Crystal & Symmetry & System & Method & Remark & Volume [Å³ per atom] & observed \\
\hline
CaCsI4Rb & I4mm, No. 107 & - & DFT-LDA & - & 45.0 & - \\
YNaSTe & R3m & - & PET-MAD-S 1.6 (machine-learned potential) & - & 27.7 & - \\
SiTiZn2 & P4/mmm, No. 123 & -1% biaxial strain in the (001) plane & DFT (PBEsol) & - & 13.6 & - \\
NbOS5SnTa & Cm, No. 8 & - & DFT (PBEsol) & - & 21.2 & - \\
rhombohedral Al4C3 & - & -2% biaxial strain in the (10-10) plane & DFT (PBEsol) & - & 11.2 & unstrained Al4C3 (R-3m): volume 11.42 Å³/atom (diffraction) \\
S & C2221, No. 20 & +1.5% biaxial strain in the (001) plane & r²SCAN+D3(BJ) & - & 25.4 & unstrained S (Fddd): volume 25.76 Å³/atom (298 K, diffraction) \\
Cl6GeNa2Zn & R3, No. 146 & - & r²SCAN+SOC & - & 25.9 & - \\
GeS2Se2Ti & P-3m1, No. 164 & - & r²SCAN+rVV10 & - & 21.1 & - \\
AsGa2In2Sb3 & P4mm, No. 99 & - & PET-OMAD-S (machine-learned potential) & - & 24.4 & - \\
Au6Hg2Pt3Zn & Cmm2, No. 35 & - & GAM & - & 18.3 & - \\
Cd4S3SeTe2Zn2 & C2, No. 5 & -4.5% biaxial strain in the (001) plane & HSE06 hybrid DFT & - & 26.0 & - \\
CrTa3 & P4/mmm, No. 123 & -1% biaxial strain in the (100) plane & PET-OMat-S (machine-learned potential) & - & 16.5 & - \\
Se4SiSn & I-4, No. 82 & - & r2SCAN meta-GGA & - & 29.5 & - \\
Fe3Mn2NiPt6 & C2/m, No. 12 & - & MACE-MPA-0 (machine-learned potential) & not the ground state & 14.2 & - \\
Nb4AsP3 & C2 & -0.75% biaxial strain in the (001) plane & PET-OMat-S (machine-learned potential) & - & 16.4 & - \\
K2NbO6Ti & Fm-3m, No. 225 & - & DFT-LDA & - & 11.9 & - \\
orthorhombic LaO4Ta & - & -1% uniaxial strain along [010] & SevenNet-0 (machine-learned potential) & - & 14.0 & unstrained LaO4Ta (Cmc21): volume 13.61 Å³/atom (diffraction) \\
Fe2As2O7 & C2/m & - & r2SCAN meta-GGA & doubtful: it relaxed to a cell whose proportions differ from the given one's by over 8% & 12.1 & - \\
BaO6Ta2 & Pbam, No. 55 & - & r2SCAN meta-GGA & - & 13.9 & - \\
AlB3PSb3 & R3m, No. 160 & - & r²SCAN+D3(BJ)-ATM & - & 18.6 & - \\
O5Sb2Sr2 & C2/m, No. 12 & - & MACE-MPA-0 (machine-learned potential) & - & 18.5 & - \\
Al2NP & R3m, No. 160 & -3% biaxial strain in the (0001) plane & PET-OMat-S (machine-learned potential) & - & 14.5 & - \\
Ru4Sc3V & P4/mmm, No. 123 & - & DFT (PBEsol) & - & 15.1 & - \\
MoNb2S5Se & Cm, No. 8 & - & SCAN+rVV10 & - & 19.4 & - \\